GaAl2PAs2 (I-4m2), +1% biaxial strain in the (001) plane | PET-OMAD-S (machine-learned potential) (remark: without LO-TO splitting) | highest-frequency Γ mode without LO–TO splitting: 403 cm⁻¹
CaZnPI (R3m) | PET-MAD-S 1.6+D3(BJ) (machine-learned potential) (remark: doubtful: it relaxed to a cell whose proportions differ from the given one's by over 8%; without LO-TO splitting) | highest-frequency Γ mode without LO–TO splitting: 297 cm⁻¹
Sr2PbHfO6 (Fm-3m) | SevenNet-l3i5 (machine-learned potential) (remark: without LO-TO splitting) | highest-frequency Γ mode without LO–TO splitting: 792 cm⁻¹
lead hafnium titanium oxide (Pb$_2$HfTiO$_6$) (P4/mmm), under 5 GPa pressure | SevenNet-0 (machine-learned potential) (remark: without LO-TO splitting) | highest-frequency Γ mode without LO–TO splitting: 752 cm⁻¹
potassium platinum bromide (K$_2$PtBr$_4$) (P4/mmm), (001) biaxial strain, ε = +1.6% | PET-OMat-S (machine-learned potential) (remark: without LO-TO splitting) | highest-frequency Γ mode without LO–TO splitting: 219 cm⁻¹ [experiment: unstrained K2PtBr4 (P4/mmm): highest zone-centre phonon = 232 cm⁻¹ (powder, far-infrared transmission)]
CdI2-type MgI2 (P-3m1), +1.6% biaxial strain in the (0001) plane, other dimensions held | optB88-vdW (remark: without LO-TO splitting) | highest-frequency Γ mode without LO–TO splitting: 259 cm⁻¹
copper tungsten sulfide (Cu$_2$WS$_4$), freestanding sheet | PET-OMat-S (machine-learned potential) (remark: without LO-TO splitting) | highest-frequency Γ mode without LO–TO splitting: 441 cm⁻¹
half-Heusler LiMgP | DFT-PBEsol (remark: without LO-TO splitting) | highest-frequency Γ mode without LO–TO splitting: 348 cm⁻¹